Computed values

DFT (PBEsol) run on Ca3Al2O6 [I4/mmm], at 6 GPa finished: volume per atom = 11.0 Å^3/atom [expt.: Ca3Al2O6 (Pm-3m) at ambient pressure: volume = 13.43 Å³/atom (diffraction)]
PET-OMat-S (machine-learned potential) run on α-SnS, +2% uniaxial strain along [001] finished: E_strained − E_unstrained = 0.194 meV atom⁻¹, tension-positive uniaxial stress = 0.150 GPa
DFT (PBEsol) run on MoCd4 [Im-3m], on the lattice of MoIn4 finished: near-Fermi-level density of states (DOS, window half-width ≈ 0.2 eV) = 0.718 states/eV per atom, spin polarization near E_F = -43.96 %, largest on-site spin moment = 1.569 μ_B
r²SCAN+rVV10 run on In2Ga3NAs4 [R3m], +3% biaxial strain in the (0001) plane finished: volume per atom = 23.0 Å^3/atom
TM run on In2Al2N3Sb [Pmm2] finished: volume per atom = 17.4 Å^3/atom
MS0 run on Ta6As5P [P-62m] finished: volume per atom = 16.8 Å^3/atom
DFT (PBEsol) run on ordered Mg0.25Cd0.25Hg0.5Te [P-42m] finished: bulk modulus K = 40 GPa
DFT (PBEsol) run on ordered Mg0.5Cd0.5SiP2 [I-4] finished: hole eff. mass (directional harmonic avg.) = 0.346 mₑ, G_H = 36.34 GPa, Young's modulus E in the Hill approximation = 94.64 GPa, highest Gamma-point phonon wavenumber of the calculated cell = 477.7 cm⁻¹, mixing energy relative to MgSiP2 and CdSiP2 in the I-42d structure = -1.868 meV atom⁻¹, Hill-averaged Poisson ratio = 0.302